First-principles data

Experimentally, unstrained PdTe2 (P-3m1) has a volume of 23.90 Å³/atom (113 K, diffraction). With DFT (PBEsol), we obtain for 1T-palladium ditelluride (-1% (0001) biaxial strain) a volume of 23.7 Å³ per atom.
Calculations on a sheet of Bi2Sb4Se6Te3 with PBE+D3(BJ) yield an electron affinity of 4.81 eV.
With PET-OMat-S (machine-learned potential), we obtain for ordered Pd2Ge0.5Si0.5 in P-6m2, hexagonal an elastic constant C11 of 199.4 GPa, an elastic constant C12 of 217.9 GPa, an elastic constant C13 of 120.6 GPa, an elastic constant C33 of 176.4 GPa and an elastic constant C44 of 45.10 GPa.
Calculations on MoWFe2O8 in P2, monoclinic (ε_biax = +1.6% in the (010) plane, all other strains zero) with PET-OMat-S (machine-learned potential) yield an energy relative to the unstrained cell of 5.556 meV/atom and a mean in-plane stress, positive in tension of 4.538 GPa.
With rigid-ion Morse (force field), we obtain for ZrTiCa2O6 in P4/mmm, tetragonal a volume of 12.7 Å³ per atom.
With DFT (PBE), we obtain for Ta2LiRbO6 in R32, rhombohedral (same cell size and shape as KLiTa2O6) an electron effective mass of 0.48 electron masses.
With PBE+U, we obtain for VZnInO4 in P2221, orthorhombic a largest spin moment on one atom of 1.890 μB.
Calculations on GeBiSb3Se7 in P3m1, trigonal with rVV10 (remark: doubtful: the gap is so narrow that the bands may be crossed or inverted) yield a calculated band gap of 0.02 eV.
Calculations on In2GaAs3 in Imm2 (on the lattice of In2GaP3) with hybrid DFT (HSE06) yield a calculated band gap of 1.39 eV.
Calculations on Rh3TaLi4O8 in R-3m, rhombohedral with vdW-DF2 yield a formation energy of -1.92 eV per atom.
When unstrained MoN (P63mc) is measured, the volume is 10.01 Å³/atom (diffraction). Calculations on molybdenum mononitride in P63/mmc, hexagonal (+1% (0001) biaxial strain) with DFT (LDA) yield a volume of 9.8 Å³ per atom.
With PET-OMAD-S (machine-learned potential), we obtain for GaBSb2 in R3m, rhombohedral a formation energy of 0.27 eV per atom.
Calculations on Al2Hf4CN in P-3m1, trigonal (-2.4% (0001) biaxial strain) with DFT (PBEsol) yield a density of states within about 0.2 eV of the Fermi level of 0.347 states/eV per atom.
With r2SCAN+D3(BJ), we obtain for YOBiS2 in P4/nmm, tetragonal a lowest optical phonon at the zone centre (negative if imaginary) of 30.28 cm⁻¹.
Calculations on GaZnPtLa in R3m, rhombohedral with PET-OMAD-S (machine-learned potential) yield an elastic constant C44 of 25.92 GPa, a Poisson's ratio (Hill average) of 0.392, a longitudinal speed of sound in a polycrystal of 3.502 km/s, a transverse speed of sound in a polycrystal of 1.474 km/s and an elastic Debye temperature of 180.6 K.
Calculations on molybdenum monoarsenide in I41md, tetragonal with DFT (PBEsol) yield an elastic constant C13 of 151.2 GPa, an elastic constant C33 of 260.7 GPa and an elastic constant C44 of 82.51 GPa.